Calculated properties

formula	symmetry	system	method	remark	result	measured
SnGeBi$_{4}$Te$_{8}$	-	two-dimensional crystal, under an in-plane biaxial strain of +3.6%	HSE06@PBE	-	computed smallest direct gap 1.170 eV	-
tetragonal Ge$_{2}$SeTe	P4/mmm	pressurized to 2 GPa	DFT (PBEsol)	without LO-TO splitting	highest zone-center phonon 119 cm-1	-
trigonal Sn$_{2}$Si$_{6}$C$_{5}$Ge$_{3}$	P3m1	-	vdW-DF-cx	doubtful: it includes the strain energy of another functional's geometry	formation energy 0.30 eV/atom	-
InGa5P6	Cm	-	GFN1-xTB (tight binding)	-	volume 22.9 Å³/atom	-
monoclinic YGaAl$_{2}$N$_{4}$	Pm	-	DFT (PBEsol)	-	density 4.508 g/cm³; mean distance to the nearest neighbour 1.931 Å; lattice constant a 5.253 Å; lattice constant b 3.280 Å; lattice constant c 5.743 Å; β of the conventional cell 90.74 °	-
orthorhombic WMoN$_{2}$	Pmm2	biaxial ε$_{∥}$ = +1%, (001) plane	r2SCAN meta-GGA	-	density of states within about 0.2 eV of the Fermi level 0.525 states/eV per atom; mean Fermi velocity 5.456 10⁵ m/s	-
Li3As	P6/mmm	-	DFT-LDA	-	electron effective mass 0.36 m_e	-
trigonal Ta$_{3}$Nb$_{3}$V$_{2}$N$_{8}$	P3m1	biaxial ε$_{∥}$ = -1.6%, (0001) plane	MACE-MPA-0 (machine-learned potential)	-	energy relative to the unstrained cell 11.51 meV/atom; mean in-plane stress, positive in tension -11.30 GPa	-
monoclinic Au$_{10}$CdSn	C2	biaxial ε$_{∥}$ = +0.75%, (001) plane	SevenNet-l3i5 (machine-learned potential)	-	volume 18.9 Å³/atom	-
trigonal Co$_{2}$NiSn$_{6}$	P-3m1	-	DFT (PBE)	-	density of states within about 0.2 eV of the Fermi level 0.360 states/eV per atom	-
orthorhombic TiSiO$_{4}$	Cmmm	-	r2SCAN meta-GGA	-	hole mass (harmonic mean over directions) 1.865 m_e	-
zinc-blende AlSb	-	-	DFT (PBEsol)	-	formation energy -0.12 eV/atom	formation enthalpy = -50.4 kJ/mol (zincblende, 298.15 K)
tetragonal Sr$_{2}$HfSnO$_{6}$	I4/m	biaxial ε$_{∥}$ = -1.5%, (001) plane	DFT (PBEsol)	-	computed smallest direct gap 4.372 eV	-
rhombohedral CsNaF$_{2}$	R-3m	+1.5% (0001) biaxial strain, out-of-plane dimension fixed	r2SCAN meta-GGA	-	electron effective mass 0.46 m_e	-
CaGa2P2	P63/mmc	-	DFT-LDA	-	lowest optical phonon at the zone centre (negative if imaginary) 55.54 cm⁻¹	-
orthorhombic Ag$_{2}$CuSn	Pmm2	-	PET-OMat-S (machine-learned potential)	without LO-TO splitting	highest zone-center phonon 163 cm-1	-
rhombohedral Os$_{4}$GeSi$_{3}$	R3	biaxial ε$_{∥}$ = -1.5%, (11-20) plane	HSE06@PBE	-	computed smallest direct gap 0.888 eV	-
hexagonal BAs	P6$_{3}$/mmc	biaxial ε$_{∥}$ = +0.5%, (0001) plane	r2SCAN+rVV10	-	lattice constant a 3.385 Å; lattice constant c 7.515 Å; density 3.819 g/cm³; mean distance to the nearest neighbour 1.954 Å; shortest distance from B to its first shell of neighbours 1.954 Å; longest distance from B to its first shell of neighbours 1.954 Å	unstrained BAs (zincblende, F-43m): density = 5.22 g/cm³ (300 K)
monoclinic In$_{2}$Ga$_{2}$N$_{3}$As	Pm	ε_[100] = +0.75%, uniaxial	HSE06 hybrid DFT	doubtful: the step to a band edge, which was taken from another method's bands, may not hold here	computed band gap 0.00 eV	-
rhombohedral CuIn	R-3m	pressurized to 5 GPa	r2SCAN meta-GGA	-	volume 16.8 Å³/atom	-
orthorhombic W$_{3}$MoO$_{12}$	Amm2	ε_[010] = -2.4%, uniaxial	r2SCAN meta-GGA	-	uniaxial stress, positive in tension -5.493 GPa	-
AgAlTe2	P-3m1	-1.5% biaxial strain in the (0001) plane	DFT (PBE)	-	volume 25.0 Å³/atom	unstrained AgAlTe2 (I-42d): volume = 29.31 Å³/atom (diffraction)
SiGe5Sb8	Pm	-	r2SCAN meta-GGA	-	density 4.815 g/cm³; mean distance to the nearest neighbour 2.679 Å; lattice constant a 11.04 Å; lattice constant b 4.405 Å; lattice constant c 11.13 Å; β of the conventional cell 119.6 °	-
YScInN3	Pmmm	-	DFT (PBE)	-	computed band gap 1.02 eV	-